tetragonal CClSb (I4mm, tetragonal) / PBEsol+D3(BJ) (remark: doubtful) / hole mass (harmonic mean over directions) 1.545 m_e
tetragonal K3Mg2F7 (I4/mmm, tetragonal) / r2SCAN0 / theoretical smallest direct gap 10.48 eV
gamma-magnesium hydride (Pbcn, orthorhombic), -1.6% uniaxial deformation along [010] / HSE06 / longest distance from H to its first shell of neighbours 1.980 Å / mean transverse strain 0.340 %
monoclinic PdCu2Sn4 (C2/m, monoclinic) / r2SCAN / volume 20.0 Å³ per atom
NbW2Pt2Al4 (C222), at 2 GPa / optB86b-vdW (remark: doubtful: the average over energy may be far from the value at the Fermi level itself, and can even change the other way) / density of states within about 0.2 eV of the Fermi level 0.696 states/eV per atom
trigonal GaAl2N2As (P3m1, trigonal) / HSE06 / theoretical band gap 0.00 eV
monoclinic Y4GaScN6 (C2/m, monoclinic) / HSE06 / volume 13.3 Å³ per atom
CrRh5 (P4/mmm) / PET-OMat-S (machine-learned potential) / volume 13.7 Å³ per atom
tetragonal TiNi4Si5 (P4/mmm, tetragonal) / mBEEF (remark: doubtful: it includes the strain energy of another functional's geometry) / energy of formation -0.30 eV per atom
orthorhombic Na2SiSe3 (Cmc2_1, orthorhombic) / SevenNet-0 (machine-learned potential) / shear modulus (Hill average) 7.37 GPa / Young's modulus (Hill average) 19.82 GPa / Poisson's ratio (Hill average) 0.344 / longitudinal speed of sound in a polycrystal 3.221 km/s / transverse speed of sound in a polycrystal 1.570 km/s / elastic Debye temperature 171.3 K
monoclinic CoNi2 (C2/m, monoclinic), -1% uniaxial deformation along [010] / PBEsol / density of states within about 0.2 eV of the Fermi level 1.063 states/eV per atom / spin polarisation near the Fermi level -71.01 % / largest spin moment on one atom 1.657 μB / energy relative to the unstrained cell 0.646 meV/atom / uniaxial stress, positive in tension -1.946 GPa
rhombohedral Hg4SSe2Te (R3m, rhombohedral) / PET-MAD-S 1.6 (machine-learned potential) (remark: without LO-TO splitting) / top optical phonon 240 cm⁻¹
rhombohedral SnSi3O6 (R3, rhombohedral), R3 ordering, 54% unlike pairs / rev-vdW-DF2 / volume 12.2 Å³ per atom
CuSnO2 (C2/m) / rMS-RPBEl / theoretical band gap 0.50 eV
monoclinic HgZn4SeTe4 (Cm, monoclinic), at 4.5 GPa / PBEsol / hole mass (harmonic mean over directions) 0.361 m_e
monoclinic Zr2TiPd2Ni2As4 (Pm, monoclinic), +1.5% (001) biaxial strain / HSE06 / theoretical band gap 0.00 eV
triclinic Li2GeTe3 (P1, triclinic) / PBEsol / density 4.756 g/cm³ / mean distance to the nearest neighbour 2.689 Å / lattice constant a 6.663 Å / lattice constant b 6.962 Å / lattice constant c 8.193 Å
Hf3ZrSe3Te5 (P3m1), at 3 GPa / optPBE-vdW / volume 27.2 Å³ per atom
NiAs-type MgTe (P63/mmc), +2% uniaxial strain along [11-20] / LC-ωPBE / theoretical band gap 5.75 eV [expt.: unstrained MgTe (F-43m): band gap 3.67 eV (2 K)]
C2Cl4 (P21/c), at 2 GPa / vdW-DF-C09 / theoretical band gap 3.44 eV
cubic CoFeAs (F-43m, cubic) / WC / density of states within about 0.2 eV of the Fermi level 1.214 states/eV per atom / mean Fermi velocity 2.673 10⁵ m/s / spin polarisation near the Fermi level -60.45 % / largest spin moment on one atom 1.143 μB
orthorhombic Mg2Zn3O5 (Imm2, orthorhombic), -1.5% (001) biaxial strain / BLYP / mean electron mass 0.26 electron masses
tetragonal Tl2CdPbS4 (I-42m, tetragonal) / r2SCAN / lattice constant a 7.877 Å / lattice constant c 6.837 Å / density 6.706 g/cm³ / mean distance to the nearest neighbour 2.739 Å
tetragonal YCrRh6 (P4/mmm, tetragonal) / PBEsol (remark: without LO-TO splitting) / top optical phonon 251 cm⁻¹
rhombohedral carbon diselenide (R-3c, rhombohedral), at 1 GPa / BEEF-vdW / volume 31.3 Å³ per atom
monoclinic Rb2HfCl4Br2 (C2/m, monoclinic) / PET-OMat-S (machine-learned potential) (remark: without LO-TO splitting) / top optical phonon 300 cm⁻¹
rhombohedral CsRbSn2O3 (R-3m, rhombohedral) / MACE-MPA-0+D3(BJ) (machine-learned potential) / energy of formation -1.61 eV per atom
tetragonal Ta4Ag (I4/m, tetragonal) / r2SCAN+SOC / density of states within about 0.2 eV of the Fermi level 0.803 states/eV per atom
orthorhombic Au6InSn (Cmmm, orthorhombic), [100]–[010] shear strain: +0.75% / r2SCAN-L / reflectance at 589 nm 72.63 % / refractive index at 589 nm 1.736 / extinction coefficient at 589 nm 4.229 / refractive index at 193 nm 1.173 / extinction coefficient at 193 nm 1.725
tetragonal Sm2BiO2 (I4/mmm, tetragonal) / PBEsol / density of states within about 0.2 eV of the Fermi level 3.367 states/eV per atom / spin polarisation near the Fermi level 96.09 % / largest spin moment on one atom 5.140 μB
Nb2CoCu (I4/mmm), +3% uniaxial strain along [110], other dimensions held / PBEsol / density of states within about 0.2 eV of the Fermi level 0.957 states/eV per atom / energy relative to the unstrained cell 12.92 meV/atom / uniaxial stress, positive in tension 9.225 GPa
trigonal praseodymium sesquioxide (P-3m1, trigonal), -1.2% (11-20) biaxial strain / MACE-MPA-0 (machine-learned potential) / volume 15.9 Å³ per atom [expt.: unstrained Pr2O3 (P321): volume 15.40 Å³/atom (diffraction)]